| formula | space group | system | experimental value | theory | calculated minimum direct band gap [eV] |
|---|---|---|---|---|---|
| GeO2 | No. 9 | +1.5% biaxial strain parallel to (001), zero out-of-plane strain | unstrained GeO2 (rutile, P42/mnm): band gap = 4.68 eV | HSE06@PBE | 5.132 |
| InGa2AlP4 | No. 38 | -3% biaxial strain parallel to (100), zero out-of-plane strain | - | GGA-PBEsol | 1.094 |
| LuAlO3 | No. 140 | - | - | HSE06@PBE | 5.876 |
| Mg2Zn4S3Te3 | No. 156 | - | - | PBE0@PBE | 2.227 |
| ordered Ga0.625In0.375N | No. 156 | - | - | HSE06@PBE | 1.455 |
| ordered Mg0.5Hg0.5S5 | No. 12 | - | - | HSE06 | 0.945 |
| CdZn2O3 | Cm | +1.5% uniaxial strain along [100] | - | HSE06@PBE | 1.755 |
| nitratine (NaNO3) | - | biaxial ε∥ = -1%, (0001) plane | - | HSE03 | 4.988 |
| h-BN | P63/mmc | +2% biaxial strain in the (0001) plane | BN (hexagonal (h-BN), P63/mmc): smallest direct gap = 6.45 eV (film, doped, 300 K, photocurrent excitation spectroscopy) | r²SCAN | 3.986 |
| InGa2N3 | No. 8 | uniaxial strain ε = -1% along [010] | - | HSE06@PBE | 1.734 |
| ordered Sc0.5Al0.5N | No. 123 | biaxial ε∥ = -1.5%, (100) plane | - | GW (G0W0@PBE) | 1.577 |
| Cu2InGaO4 | No. 164 | - | - | HSEsol | 2.954 |
| K2O6IBr | No. 8 | - | - | HSE06@PBE | 3.405 |
| Ga4P3As | Cm | - | - | HSE06@PBE | 1.954 |
| Ge3Si3N8 | Imm2 | +0.75% uniaxial strain along [100] | - | PBE+D3(BJ) | 2.014 |
| ordered Sn0.1Si0.4Ge0.5 | No. 8 | - | - | HSE06@PBE | 1.163 |